DFT results

Calculations on an isolated Ag solute atom in MoTi4C4 [#87] with DFT-r2SCAN yield a solution energy of Ag relative to its pure element of 2.63 eV, a dissolution energy of silver at saturation of 2.63 eV and a relaxation volume of the Ag solute of 2.9 Å^3.

Calculations on TiCu3LiSe4 [#215] with r²SCAN+rVV10 yield a cell volume per atom of 20.3 Å^3/atom.

Calculations on Sc2YO4(001) surface [#6] with DFT-r2SCAN yield a r2SCAN E_ads(H2, molecular) of -0.19 eV.

With DFT-r2SCAN, we obtain for Sn4PtRh2(0001) surface [#166] a vacuum work function of 4.01 eV.

Calculations on Zn8Ni4Na(110) surface [#139] (spin polarization neglected) with DFT-r2SCAN yield a surface energy per unit area of 1.34 J m-2.

Calculations on Mo2VTi2(11-20) surface [#166] with DFT-r2SCAN yield a surface energy per unit area of 2.34 J m-2.

Experiment gives MoMgN2 (P63/mmc) a volume of 9.68 Å³/atom (298 K, diffraction). With HSEsol, we obtain for MoMgN2 [#194] a cell volume per atom of 9.3 Å^3/atom.

With DFT-r2SCAN, we obtain for ordered In0.125Ga0.875As [#216] an electronic part of the relative permittivity at the r²SCAN level of 11.99.

With DFT-r2SCAN, we obtain for CoFe9Mn3(012) surface [#1] a surface energy per unit area of 2.48 J m-2.

Calculations on the (001) surface of La4Al3O10 [I4/mmm] with DFT-r2SCAN yield a vacuum work function of 2.84 eV.

With an optimally tuned hybrid (PBE-based, with a spin-orbit correction), we obtain for barium hexathiohypodiphosphate [#14] a calculated direct–fundamental bandgap difference (optimally tuned hybrid functional) of 0.00 eV.

Calculations on the point defect Mg(In) in Al2InAs3 [#9] with the study of a defect (r²SCAN+rVV10, against HSE06's band edges) yield a ΔHf of the defect at EF = E_VBM + Eg/2 in its most favorable growth limit of 0.18 eV and a defect formation energy E_f (most stable site, EF at mid-gap, growth conditions favoring the defect) of 0.18 eV.

Calculations on Ni7MnAs2(103) surface [#139] with DFT-r2SCAN yield a vacuum work function of 4.46 eV.

With DFT-r2SCAN, we obtain for copper barium tin selenide(010) surface [#40] (remark: from the mean of two faces 1.7 eV apart) an ionization energy (IE) calculated with a semilocal XC functional of 4.39 eV and an electron affinity Eea calculated with a semilocal XC functional of 3.57 eV.

With DFT-r2SCAN, we obtain for zinc tin nitride [#156] a bulk modulus B of 178 GPa.

Calculations on cubic Laves phase Ni2Ca with OFR2 yield a heat of formation of -0.16 eV per atom.